1. YSc₂In₃Se₆ (space group C2/m, #12), Sn substitutional on In (Sn_{In}), site 2d at 0 0.5 0.5: HSE06 (remark: further charges may be stable) transition level (+/−) above Ev 0.28 eV, transition level (+/−) below Ec 0.45 eV, double acceptor level (−/2−) above Ev 0.32 eV, double acceptor level (−/2−) below Ec 0.41 eV, triple acceptor level (2−/3−) above Ev 0.38 eV, triple acceptor level (2−/3−) below Ec 0.35 eV
2. Tl₆MoBr₁₂ (space group P1̄, #2): r²SCAN+rVV10 N(EF) 0.21 per eV per atom, band-structure Sommerfeld coefficient γ_band 9.3 mJ/(mol K²)
3. BiF5 (space group I4/m), W on Bi's site, in equilibrium with the phases into which the crystal would decompose: r²SCAN+rVV10 with HSE06 band edges (remark: further charges may be stable) E_form (EF at midgap) 0.67 eV
4. Cs₂CoMnSe₄ (space group C2/c, #15): r²SCAN+rVV10 magnetization M 0.00 μB per atom
5. Cs₃Ba(PO₄)₂ (space group C2/m, #12): r²SCAN shifted to the HSE06 gap ideal solar cell efficiency η (thickness L = 0.5 μm, direct absorption) 6.2 %
6. Ba₄Hf₃S₁₀ (space group I4/mmm, #139): HSE06 + spin-orbit coupling intrinsic electrical conductivity in the c direction divided by the relaxation time at 900 K 6.8e-05 ×10¹⁸ per Ω m s
7. RbNa₂CrF₈ (space group P1̄, #2): r²SCAN+U shifted to the HSE06 gap index of refraction at 34° to the b-axis for a wavelength of 589 nm 1.47, refractive index at 589 nm at 40° to the c axis 1.51, principal refractive index at 589 nm (6° from a) 1.66
8. CaPt₄Bi₁₂ (space group Im3̄, #204): r²SCAN+rVV10 principal EFG component Vzz at the Pt site 1.21 ×10²¹ V/m², asymmetry parameter of the electric field gradient at Pt 0.00
9. FeB-type titanium monosilicide (space group Pnma, #62): r²SCAN0 formation energy from the elements -0.81 eV/atom; vs experiment: formation enthalpy -145 kJ/mol (direct reaction calorimetry)
10. Zr₂Co₂₁B₆ (space group Fm3̄m, #225): r2SCAN color coordinate a* -2
11. Au₂Zn₄Sn (space group P4₂/mnm, #136): r2SCAN principal EFG component Vzz at the Au site -21.7 ×10²¹ V/m², asymmetry parameter of the electric field gradient at Au 0.17, Au quadrupolar coupling constant CQ (absolute value) 287 MHz, position of the highest-frequency peak in the gold NQR spectrum 144 MHz
12. Co₅Ir (space group C2/m, #12): r²SCAN + spin-orbit coupling mL(Ir) with the spin axis along [1 0 −0.93] 0.140 μ_B, Ir orbital moment for magnetization along the b axis 0.137 μ_B
13. Ba₄AgI₅ (space group Immm, #71): r²SCAN+rVV10 DOS(EF) (with SOC) 0.19 per eV per atom
14. TlAuBr3 (space group Cmc21), 197Au Mössbauer spectrum: r²SCAN+rVV10 gold quadrupole splitting Δ -2.27 mm/s, principal EFG component Vzz at the Au site -21.4 ×10²¹ V/m², asymmetry parameter of the electric field gradient at Au 0.01
15. Bi₆AuO₁₂ (space group R3̄, #148), 197Au Mössbauer spectrum: r2SCAN gold quadrupole splitting Δ 0.22 mm/s, principal EFG component Vzz at the Au site 2.11 ×10²¹ V/m², asymmetry parameter of the electric field gradient at Au 0.00
16. Na2DyBiSe4 (space group P2/m): r²SCAN+rVV10 (remark: 4f levels left out) calculated fundamental gap including spin–orbit effects 1.58 eV, calculated lowest direct energy gap with spin–orbit effects 1.70 eV
17. PtCuAu (space group Cmcm, #63): r2SCAN principal EFG component Vzz at the Au site 8.00 ×10²¹ V/m², asymmetry parameter of the electric field gradient at Au 0.66, Au quadrupolar coupling constant CQ (absolute value) 106 MHz, position of the highest-frequency peak in the gold NQR spectrum 56.6 MHz
18. Ba₃AlP₃ (space group Cmce, #64): HSE06 + spin-orbit coupling ratio of a-axis electrical conductivity to relaxation time at 600 K without doping 8.6e-06 ×10¹⁸ per Ω m s, ratio of b-axis electrical conductivity to relaxation time at 600 K without doping 2.1e-05 ×10¹⁸ per Ω m s, intrinsic electrical conductivity in the c direction divided by the relaxation time at 600 K 2.6e-05 ×10¹⁸ per Ω m s
19. Na₃Tl₂CaO₆ (space group C2/m, #12): HSE06 magnitude of the largest O magnetic moment within atomic spheres 0.28 μ_B
20. B₂AsP (space group P4̄m2, #115), B self-interstitial (Bᵢ): HSE06 (remark: further charges may be stable) donor level (+/0) above Ev 0.71 eV, donor level (+/0) below Ec 1.09 eV, acceptor level (0/−) above Ev 1.18 eV, acceptor level (0/−) below Ec 0.63 eV
21. BaCdSbF (space group P4/nmm, #129): HSE06 + spin-orbit coupling undoped conductivity σ divided by scattering time τ at 300 K 6.8e-06 ×10¹⁸ per Ω m s
22. corundum-type chromia: r2SCAN Néel transition temperature 237 K, mean-field ordering temperature 334 K, spin wave (SW) bandwidth WSW 69 meV; vs experiment: Néel temperature 307 K (bulk, approximate)
23. Sr₂IrSi₃ (space group Fmmm, #69), 193Ir Mössbauer spectrum: r2SCAN iridium quadrupole splitting Δ 5.00 mm/s, principal EFG component Vzz at the Ir site 32.4 ×10²¹ V/m², asymmetry parameter of the electric field gradient at Ir 0.02
24. Ag₂CuAsS₄ (space group I4̄, #82): r2SCAN rms atomic displacement of silver per Cartesian direction at 298 K 0.187 Å, rms atomic displacement of copper per Cartesian direction at 298 K 0.149 Å, rms atomic displacement of arsenic per Cartesian direction at 298 K 0.097 Å, rms atomic displacement of sulfur per Cartesian direction at 298 K 0.127 Å